First-principles data

1. Ga4AlNAs4 (R3m): SevenNet-0 (machine-learned potential) average volume per atom 21.4 Å^3/atom
2. LiV2O4 spinel: r2SCAN average volume per atom 9.9 Å^3/atom [experiment: volume = 10.00 Å³/atom (295 K, diffraction)]
3. monoclinic Sn4SSeTe2 (P2/m), (001) biaxial strain, ε = +3%: rev-vdW-DF2 average volume per atom 31.0 Å^3/atom
4. cubic cadmium metavanadate (Fm-3m): PBE average volume per atom 11.7 Å^3/atom [experiment: CdV2O6 (C2/m): volume = 12.01 Å³/atom (diffraction)]